Computed values

Compound & Space group & expt. & Functional & Remark & Result \\
\hline
Sn3WO6 & C2/c & - & r²SCAN+rVV10 & - & theoretical Eg (direct) 1.33 eV \\
RbSmO2 & R-3m & - & HSE06 hybrid DFT & 4f levels left out & theoretical Eg (direct) 5.04 eV \\
SrCu₂GeSe₄ & Ama2 & - & HSE06 hybrid DFT & - & theoretical Eg (direct) 1.86 eV \\
SrCeN2 & R-3m & - & HSE06 hybrid DFT & - & theoretical Eg (direct) 2.10 eV \\
Rb₂CuTaTe₄ & Fddd & - & HSE06 hybrid DFT & - & theoretical Eg (direct) 2.11 eV; theoretical band gap with SOC 1.98 eV \\
TiNbSbO6 & P-1 & - & HSE06 hybrid DFT & - & theoretical Eg (direct) 3.44 eV; theoretical band gap with SOC 3.44 eV \\
orthorhombic Ba₂In₂O₅ & - & optical gap = 2.94 eV (at an unstated temperature, by diffuse reflectance spectroscopy, on a polycrystal) & HSE06 hybrid DFT & - & theoretical Eg (direct) 2.19 eV; theoretical band gap with SOC 2.19 eV \\
RbYP₂O₇ & P2₁/c & - & r2SCAN meta-GGA & - & theoretical Eg (direct) 5.85 eV \\
Ra2Ca2Bi2S & I4/mmm & - & HSE06 hybrid DFT & - & theoretical Eg (direct) 1.00 eV; theoretical band gap with SOC 0.39 eV \\
CsMgScSe₃ & Cmcm & - & HSE06 hybrid DFT & - & theoretical Eg (direct) 2.96 eV; theoretical band gap with SOC 2.68 eV; density ρ 4.08 g/cc; formation energy ΔEcp relative to the most competing phases 22 meV atom⁻¹ \\
zinc blende GaAs & - & band gap = 1.42 eV (zincblende, 300 K, spectroscopic ellipsometry), band gap = 1.42 eV (300 K, bulk) & HSE06 hybrid DFT & - & theoretical Eg (direct) 1.19 eV; theoretical band gap with SOC 1.07 eV \\
tetragonal YOF & - & YOF (R-3m): band gap = 7.2 eV (powder) & HSE06 hybrid DFT & - & theoretical Eg (direct) 6.92 eV \\
Mg₃HgTe₄ & P4̄3m & - & HSE06 hybrid DFT & - & theoretical Eg (direct) 1.99 eV; theoretical band gap with SOC 1.70 eV \\
BiAl(BO₃)₂ & R3̄ & - & HSE06 hybrid DFT & - & theoretical Eg (direct) 5.80 eV \\
Ba₆BiP₃ & P2₁/m & - & HSE06 hybrid DFT & - & theoretical Eg (direct) 0.95 eV; theoretical band gap with SOC 0.77 eV; density ρ 4.59 g/cc; formation energy ΔEcp relative to the most competing phases 9 meV atom⁻¹ \\
YSc2N3 & P-3m1 & - & HSE06 hybrid DFT & - & theoretical Eg (direct) 1.76 eV; theoretical band gap with SOC 0.89 eV; density ρ 4.94 g/cc; formation energy ΔEcp relative to the most competing phases 54 meV atom⁻¹ \\